First-principles data

[PET-MAD corrected by r2SCAN, by classical dynamics] Ac₂MgO₄ in No. 64, element: O, temperature: 1200, vacancies: 2 (remark: an upper limit): log10 of the O tracer diffusion coefficient (or its upper bound) at 1200 K with 2% O vacancies, from MD with a DFT-corrected potential = -7.50 cm²/s, log₁₀ of the 1200 K O ionic conductivity σ (O vacancy fraction 2%, may be an upper limit) = -2.08 log₁₀ of S/cm
[VASP (PBEsol with hybrid band edges)] SnSe doped to 10^19.58 cm⁻³ with sodium and grown at 400 °C with the anion chemical potential a fraction 1 of the way from the anion-poor to the anion-rich limit: base-10 logarithm of the hole concentration per cm³ = 19.58, log10 of the compensating charge concentration in cm⁻³ = 14.5, log10 of the solubility limit in cm⁻³ = 19.78, supersaturation (μ − μ_sat) = -0.0624 eV
[DD-r2SCANH with spin-orbit coupling] NaNbF6 in R-3: minimum direct energy gap less the fundamental gap with the dielectric-dependent hybrid DD-r²SCANH = 0.00 eV
[r2SCAN+rVV10] LaNi in No. 63: formation energy from the elements = -0.3 eV per atom [observed: formation enthalpy -49.6 kJ/mol (CrB type)]
[r2SCAN+rVV10] LiBiO₃ in No. 148: crystal density = 7.20 g/cm3, decomposition energy (negative if stable) = 52 meV/atom, cohesive energy = 3.89 eV per atom
[r2SCAN] WMnB in No. 62, (102) surface plane: specific surface energy = 3.2 J/m²
[r2SCAN] Ra₂BaTiO₅ in No. 99: magnetization M = 0.0 Bohr magnetons per atom
[r2SCAN] ZrGa₂ in No. 129, (112) surface plane: specific surface energy = 1.3 J/m²
[HSE06] Sr₂LuSbO₆ in No. 12: computed minimum direct band gap = 5.64 eV
[a hybrid's calculation of manganese's light (HSE06 ΔSCF on r2SCAN+U's structure, scaled to measurement)] Y₂GaTaO₇ in No. 74, ion: Mn4+, site: Ga: Mn⁴⁺ R-line energy = 1.85 eV
[r2SCAN] Ba₂ScAlPo₅ in No. 36: formation energy from the elements = -1.3 eV per atom
[r2SCAN+U] Na₃FeO₄ in No. 42: formation energy from the elements = -1.5 eV per atom
[r2SCAN+rVV10] ZrPt in No. 51, (011) surface plane: workfunction = 3.8 eV
[HSE06+D3] CaIn2Se4 in I-4: formation energy from the elements = -1.0 eV per atom
[r2SCAN] cubic SrTiO₃: magnetization M = 0.0 Bohr magnetons per atom
[VASP (PBEsol, Makov-Payne)] threefold-coordinated F in 2.1 nm HfO₂ on 1.45 nm SiO₂ with a −0.14 V dipole: binding energy Eb = 0.000 eV, log₁₀ of the Vth drift in mV = -0.631, log10 of the gate leakage current density in A/cm² = -3.43, log10 of the random telegraph noise in µV = 1.94
[r2SCAN] RbAlW₂O₈ in No. 164: high-frequency dielectric constant ε∞ (r2SCAN) = 2.74
[HSE06] CsInS₂ in No. 15: computed energy gap = 3.5 eV
[our DFT code (r2SCAN)] phosphorus-doped ZnTe with a dopant concentration of 10^18.2 cm⁻³, annealed at 250 °C after growth at 250 °C, an anion share of 0.23 and a hydrogen partial pressure of 10^−1 bar (remark: an upper limit): log10 of the compensating charge concentration in cm⁻³ = 12
[vdW-DF-cx] La₂SbI₂ in No. 164: formation energy from the elements = -1.4 eV per atom
[r2SCAN] KZnP in No. 194: crystal density = 3.10 g/cm3, decomposition energy (negative if stable) = -106 meV/atom, cohesive energy = 2.50 eV per atom
[r2SCAN with spin-orbit coupling, ΔSCF scaled to measurement] Li₃ScBr₆ in No. 5: position of the A absorption band of Bi³⁺ = 3.23 eV
[our DFT code (LDA)] Si(110) covered with 1 atomic planes of BeTe and topped with Ca: electron SBH = 0.683 eV, interfacial work of separation = 1.74 J/m², Schottky pinning parameter S = 0.14
[r2SCAN] HfV2 in I41/amd: crystal density = 9.26 g/cm3, decomposition energy (negative if stable) = 29 meV/atom, cohesive energy = 5.21 eV per atom, DOS at EF = 1.23 per eV per atom [observed: HfV2 (Laves C15, Fd-3m): density 9.3 g/cm³]